compound & symmetry & system & experiment & functional & remark & result \\
\hline
AlPt3 & Pm-3m & - & - & DFT-PBEsol & - & average DOS within approximately ±0.2 eV of the Fermi level 0.656 states/eV per atom; mean magnitude of the group velocity on the Fermi surface 3.866 10⁵ m/s \\
Sn3PbSi2 & Imm2 & - & - & DFT (LDA) & - & average DOS within approximately ±0.2 eV of the Fermi level 0.032 states/eV per atom; G$_{VRH}$ 33.09 GPa; Young's modulus (Voigt–Reuss–Hill average) 82.56 GPa; Poisson's ratio ν$_{H}$ in the Hill approximation 0.248; longitudinal acoustic velocity (polycrystalline average) 4.062 km s⁻¹; polycrystalline shear wave velocity 2.353 km s⁻¹ \\
rhombohedral NbCd$_{2}$YO$_{6}$ & R3 & - & - & DFT (LDA) & - & average volume per atom 13 Å³ per atom \\
tetragonal Al$_{2}$CaSe$_{4}$ & I422 & - & - & TASK & - & computed E$_{gap}$ 4.2 eV \\
monoclinic PdSrO$_{3}$ & C2/m & - & - & MACE-MPA-0 (machine-learned potential) & - & bulk modulus K 86 GPa \\
rhombohedral MgBaTe$_{2}$ & R$\bar{3}$m & - & - & DFT-PBEsol & - & electron band mass 0.37 m_e \\
orthorhombic Mo$_{4}$WNb & Cmm2 & - & - & PET-OMAD-S (machine-learned potential) & - & average volume per atom 16 Å³ per atom \\
tetragonal CuVAs & P4/nmm & - & - & DFT-PBEsol & - & formation energy per atom -0.3 eV atom⁻¹ \\
Sb4O2S2TeSe & Cm & - & - & rVV10 & - & average volume per atom 25 Å³ per atom \\
zinc blende GaN & F$\bar{4}$3m & - & Knoop hardness 1830 kgf/mm² (zincblende); GaN (F-43m): Young's modulus 293 GPa (film, Berkovich nanoindentation); GaN (P63mc): shear modulus 123 GPa (isotropic average of measured elastic constants), Poisson's ratio 0.255 (isotropic average of measured elastic constants), longitudinal speed of sound 7.8 km/s (from the single-crystal elastic constants) & PET-OMAD-S (machine-learned potential) & - & G$_{VRH}$ 100.0 GPa; Young's modulus (Voigt–Reuss–Hill average) 253.0 GPa; ΔE relative to the WZ phase 4.09 meV/atom; Poisson's ratio ν$_{H}$ in the Hill approximation 0.265; empirical Vickers hardness estimate 15.10 GPa; longitudinal acoustic velocity (polycrystalline average) 7.156 km s⁻¹ \\
orthorhombic ordered Cd$_{0.25}$Hg$_{0.5}$Zn$_{0.25}$Te & Amm2 & - & - & DFT-PBEsol & - & average volume per atom 33 Å³ per atom \\
ScInAl2N4 & R-3m & at 5 GPa & - & PET-OMat-S+D3(BJ) (machine-learned potential) & - & direction-averaged lattice contribution to the thermal conductivity at room temperature 15.20 W m-1 K-1; κ$_{L}$ perpendicular to c at room temperature 17.11 W m-1 K-1; κ$_{L}$ along the c axis at room temperature 11.37 W m-1 K-1; average lattice thermal conductivity of the isotopically pure crystal at room temperature 15.21 W m-1 K-1 \\
monoclinic In$_{4}$NP$_{2}$As & Cm & - & - & DFT (LDA) & doubtful: it includes the strain energy of another functional's geometry & formation energy per atom -0.1 eV atom⁻¹ \\
rhombohedral RhRbS$_{2}$ & R3m & - & - & DD-r2SCANH & - & computed minimum direct band gap 2.184 eV \\
orthorhombic Ag$_{3}$Li$_{5}$ & Cmmm & - & - & PET-OMat-S (machine-learned potential) & doubtful: it relaxed to a cell whose proportions differ from the given one's by over 8% & frequency of the lowest Γ-point optical mode (negative values denote imaginary frequencies) 41.95 1/cm \\
WV3C4 & P-6m2 & on the lattice of WMo3C4 & - & DFT-PBEsol & - & average DOS within approximately ±0.2 eV of the Fermi level 1.017 states/eV per atom \\
InSbS4 & C2/m & - & - & DFT (r2SCAN) & - & frequency of the lowest Γ-point optical mode (negative values denote imaginary frequencies) 72.04 1/cm \\
chalcopyrite GaCuS$_{2}$ & I$\bar{4}$2d & - & - & hybrid DFT (HSE06) & - & frequency of the lowest Γ-point optical mode (negative values denote imaginary frequencies) 80.27 1/cm \\
tetragonal ZnPt$_{2}$Rh & P4/mmm & - & - & DFT-PBEsol & - & resistivity ρ at 300 K 10 μΩ-cm \\
monoclinic VF$_{5}$ & Cc & at 2 GPa & - & HSE06+D3(BJ) & without LO-TO splitting & top zone-centre optical mode 876 1/cm \\
SrCa2F6 & P-31m & +0.8% biaxial strain in the (0001) plane & - & PET-OMat-S (machine-learned potential) & - & average volume per atom 18 Å³ per atom \\
monoclinic Sn$_{2}$O$_{3}$ & C2/m & - & - & DFT (LDA) & - & average volume per atom 15 Å³ per atom \\
orthorhombic ordered TlI$_{0.5}$Cl$_{0.5}$ & Amm2 & under biaxial strain of +1% in the (001) plane & - & rVV10 & without LO-TO splitting & top zone-centre optical mode 113 1/cm \\
ClF5 & Cmc21 & - & - & HSE06+D3(BJ) & - & computed E$_{gap}$ 5.8 eV \\